DFT results

formula & symmetry & case & functional & calculated band gap [eV] & lab value \\
\hline
TiTa2Ru4Al & R-3m & (11-20) surface, 10.9 Å film & r²SCAN & 0.00 & - \\
TiIrZnGa & F-43m, cubic & (110)-oriented surface, 6.5-Å-thick slab & HSE & 0.00 & - \\
IrCo4Ni3 & P3m1, trigonal & (11-20)-oriented surface, 6.3-Å-thick slab & r²SCAN & 0.00 & - \\
Zr4N3 & Cmmm & - & r²SCAN & 0.00 & - \\
Y4Lu4C3N & C2/m, monoclinic & - & BLYP & 0.00 & - \\
Mn2CoNi & C2/m, monoclinic & - & vdW-DF3-opt2 & 0.00 & - \\
Ta5Mn4Rh & P4/mmm, tetragonal & - & HSE & 0.00 & - \\
pyrite-type FeTe2 & Pa-3, cubic & (001)-oriented surface, 15.4-Å-thick slab & DFT-LDA & 0.00 & bulk FeTe2 (marcasite, Pnnm): band gap 0.92 eV (polycrystal, thermal gap, from data above 600 K) \\
ZrW2O8 & C2/m, monoclinic & - & HSE06+D3(BJ) & 4.91 & ZrW2O8 (P213): optical gap 4.0 eV (at an unstated temperature) \\
SrPt2As2 & P21/c & (010) surface, 8.9 Å film & LDA+SOC & 0.00 & bulk SrPt2As2 (incommensurate orthorhombic variant of CaBe2Ge2 type): band gap 0 eV (a metal, no gap) \\
Ti2PdSi2 & P4/mbm & (100) surface, 6.2 Å film & MS-B86bl & 0.00 & - \\
PbSnS2 & Pmmn, orthorhombic & (100)-oriented surface, 8.2-Å-thick slab & HSE & 1.56 & bulk PbSnS2 (Pnma): optical gap 1.05 eV \\